Simulation summary

NiCo6Ge (P-6m2), +1.5% biaxial strain in the (0001) plane
functional: r²SCAN
DOS near E_F (about ±0.2 eV): 0.778 states/eV per atom
degree of spin polarisation around E_F: -60.26 %
maximum spin magnetic moment on a single atom: 1.834 Bohr magnetons
E_strain: 6.084 meV per atom
average in-plane stress (tensile positive): 5.911 GPa

Sr2MgReO6 (I4/m)
functional: r²SCAN
lattice parameter a: 5.560 Å
cell length c: 7.960 Å
calculated density: 6.500 g/cm^3
mean nearest-neighbour distance: 2.078 Å
measured: a = 5.578, c = 7.941 Å (tetragonal ordered double perovskite, 300 K, synchrotron powder x-ray diffraction)

MgSiO3 post-perovskite (Cmcm), -1.2% uniaxial strain along [100]
functional: rigid-ion Morse (force field)
E_strain: 1.693 meV per atom
applied uniaxial stress (σ > 0 for tension): -5.307 GPa

ScBi (Pm-3m)
functional: LDA
remark: doubtful
average electron speed at the Fermi level: 3.021 10⁵ m/s